Simulation summary

compound  space group  case  method  remark  computed lowest direct bandgap [eV]  expt.
MgNaAs  P4/nmm, tetragonal  -1% (001) biaxial strain  GW (G0W0@PBE)  -  1.921  -
B1 CaSe  -  under 2 GPa  hybrid DFT (HSE06)  -  3.938  CaSe (Fm-3m) at ambient pressure: smallest direct gap = 4.9 eV
zinc-blende BAs  -  -2.25% strain along [110], no Poisson relaxation  GFN1-xTB (tight binding)  -  3.217  unstrained BAs (zinc blende, F-43m): smallest direct gap = 4.12 eV (300 K, spectroscopic ellipsometry)
Mg$_2$CaAs$_2$  P$\bar{3}$m1, trigonal  under 3 GPa  DFT (PBEsol)  -  1.812  -
wurtzite InP  P6$_3$mc, hexagonal  -  GW (G0W0@PBE)  -  1.249  InP (P63mc): band gap = 1.42 eV (nanostructure, 300 K, photoluminescence)
wurtzite InN  P6$_3$mc, hexagonal  -  hybrid DFT (HSE06)  -  0.729  band gap = 0.7 eV (photoluminescence)
delafossite CuAlO2  R-3m  -0.5% biaxial strain in the (0001) plane  DFT (PBEsol)  -  2.477  -
BN  Fmm2, orthorhombic  under 2 GPa  HSE06@PBE  -  5.913  BN (hexagonal (h-BN), P63/mmc): smallest direct gap = 6.45 eV (film, doped, 300 K, photocurrent excitation spectroscopy)
CdPb$_2$Te$_3$  P$\bar{3}$m1, trigonal  -  mBJ  -  1.295  -
tetragonal TiPbO$_3$  P4mm, tetragonal  -  DFT (PBE)  doubtful: it relaxed to a cell whose proportions differ from the given one's by over 8%  2.886  -
AlBN$_2$  Pm, monoclinic  strained +5.4% in shear between [010] and [100]  GW (G0W0@PBE)  -  4.580  -
AlGa$_2$P$_2$Sb  Cm, monoclinic  -  GW (G0W0@PBE)  -  1.493  -
Zn$_3$CdO$_4$  Cm, monoclinic  -  HSE06@PBE  -  1.944  Zn3CdO4 (alloy, P63mc): band gap = 2.46 eV (film, near-band-edge luminescence)
3R-InAgO$_2$  -  under 8 GPa  HSE06@PBE  -  2.752  InAgO2 (3-layer polytype, R-3m) at ambient pressure: smallest direct gap = 3.0 eV (powder, diffuse reflectance)
α-AlLiO$_2$  -  -  GW (G0W0@PBE)  -  9.363  -
B4 ZnO  -  under 8 GPa  HSE06@PBE  -  2.704  ZnO (wurtzite, P63mc) at ambient pressure: band gap = 3.2 eV